Computed values

Task: estimate the r2SCAN result for the (010) surface of Th2SiGe (Pmc21) (5.9 Å film).
Answer: work function φ 3.14 eV

Q: What does PBE give for C substituting for N (site 4 of 4) in Si2GeN4 (P21/m) (1 in 16) (remark: doubtful)?
A: The substitution energy E<sub>sub</sub> is 3.31 eV.

Q: What does PBE give for the v<sub>N</sub> (q = 0) defect (site 2 of 8) in HfSi<sub>2</sub>N<sub>4</sub> (Pm) (28-site supercell, all Δμ = 0 relative to the elemental phases) (remark: doubtful: it includes the strain energy of another functional's geometry)?
A: The ΔE<sub>f</sub> is 3.20 eV.

Experiment gives MgGeN2 (Pna21) a band gap of 4.28 eV (film, optical transmittance).
Q: What does PBEsol give for the Ga<sub>Ge</sub> defect in magnesium germanium nitride (P3m1) (-0.5% biaxial strain in the (0001) plane (indexed on the ordered cell), 1 in 9) (remark: doubtful)?
A: The calculated widest gap in the density of states around E<sub>F</sub> is 0.204 eV.

Task: estimate the LDA result for a neutral O vacancy (3-fold site) in alpha-V2O5 (Pmmn) (28-atom cell) (remark: doubtful: the moment doesn't fit the electron count, so bands are partly filled on this k-mesh).
Answer: net μ<sub>spin</sub> per cell 1.875 Bohr magnetons and maximum site-projected spin moment 0.572 Bohr magnetons

Task: estimate the MACE-MPA-0 (machine-learned potential) result for a neutral Al vacancy in a sheet of AlCl3 (32-atom cell, Al-rich).
Answer: ΔE<sub>f</sub> 7.62 eV

Q: What does MACE-MPA-0 (machine-learned potential) give for the v<sub>Si</sub> (q = 0) defect (site 3 of 4) in silica (P1) (supercell of 24 atoms, under silicon-rich conditions)?
A: The ΔE<sub>f</sub> is 14.22 eV.

Q: What does MACE-MPA-0 (machine-learned potential) give for Zn<sub>2</sub>CdO<sub>3</sub> (Cm)?
A: The formation energy per atom is -1.41 eV atom⁻¹.

Task: estimate the PBEsol result for a (100)-oriented surface of GaHf<sub>2</sub>Si (Pmn2<sub>1</sub>) (7.4 Å thick).
Answer: work function φ 4.12 eV

Task: estimate the PBE result for Hg substituting for In (site 2 of 2) in In3AlN2P2 (Cmm2) (8.33% Hg).
Answer: density of states N(E) averaged over approximately E<sub>F</sub> ± 0.4 eV 0.140 states/eV per atom

Task: estimate the PBE result for a (001) film of MnAlGe (about 12 Å thick, with In for the outermost Al).
Answer: magnetization M 0.55 μB per atom

Q: What does LDA give for the (11-20) surface of Cu2InAlSe4 (P-3m1) (9.9 Å film) (remark: doubtful: it includes the strain energy of another functional's geometry)?
A: The γ<sub>surf</sub> is 0.34 J m⁻².

Task: estimate the PBEsol result for GaInSc<sub>2</sub>Si<sub>4</sub>O<sub>14</sub> (C2).
Answer: mass per unit volume 4.062 g/cm3, mean nearest-neighbour distance 1.712 angstrom, unit-cell parameter a 10.17 angstrom, length of lattice vector b 8.445 angstrom, length of lattice vector c 6.457 angstrom and conventional unit-cell parameter β 115.8 degrees

Q: What does PBE give for a (100)-oriented surface of Ga<sub>4</sub>In (P4/nbm) (5.7 Å thick)?
A: The work function φ is 4.24 eV.

Task: estimate the PET-OMat-S (machine-learned potential) result for Cu<sub>5</sub>Ir (C2/m).
Answer: volume per atom 12.4 Å^3/atom

Q: What does optB86b-vdW give for a neutral S-on-Mg antisite (site 7 of 8) in MgS (P3m1) (64-atom cell, Mg-rich) (remark: doubtful: it includes the strain energy of another functional's geometry)?
A: The ΔE<sub>f</sub> is 8.07 eV.

Task: estimate the r²SCAN+rVV10 result for the v<sub>Sb</sub> (q = 0) defect (site 5 of 5) in BiSb<sub>5</sub>Te<sub>9</sub> (P1) (30-site supercell, all Δμ = 0 relative to the elemental phases) (remark: doubtful: it includes the strain energy of another functional's geometry).
Answer: ΔE<sub>f</sub> 1.70 eV

Task: estimate the PBE result for the Hf<sub>Zr</sub> defect in TaZr<sub>3</sub>C<sub>4</sub> (Pm-3m) (1/12 substitution).
Answer: density of states N(E) averaged over approximately E<sub>F</sub> ± 0.4 eV 0.231 states/eV per atom

Task: estimate the r2SCAN result for the (11-20) surface of InScO3 (P3m1) (11.8 Å film).
Answer: mean nearest-neighbour distance 2.080 angstrom, slab thickness between the outermost nuclei 10.62 angstrom and shortest nearest-neighbor distance 1.944 angstrom

Q: What does PBEsol give for a (010)-oriented surface of ZrHfCo<sub>4</sub>Si<sub>4</sub> (C2/m) (5.5 Å thick)?
A: The γ<sub>surf</sub> is 2.87 J m⁻².

Task: estimate the PBEsol result for Sb substituting for Ge (4-fold site) in Ge2SiN4 (R3m) (1 in 8) (remark: doubtful).
Answer: mean dopant–neighbour distance over the 4 closest atoms 1.997 angstrom and relative change in mean atomic volume 3.647 %

Task: estimate the r²SCAN+D3(BJ) result for MoWS<sub>4</sub> (P-6m2).
Answer: unit-cell parameter a 3.169 angstrom and length of lattice vector c 12.36 angstrom

Task: estimate the PBE+D3(BJ) result for a 2D sheet of SnCuO<sub>2</sub> (P4mm) (1L).
Answer: mean nearest-neighbour distance 2.024 angstrom, thickness excluding van der Waals radii 1.554 angstrom and unit-cell parameter a 3.826 angstrom

Q: What does HSE06 give for a neutral He interstitial in Si6Ge5C (Cm) (36-atom cell)?
A: The calculated widest gap in the density of states around E<sub>F</sub> is 0.802 eV and the calculated HOMO-LUMO gap is 0.802 eV.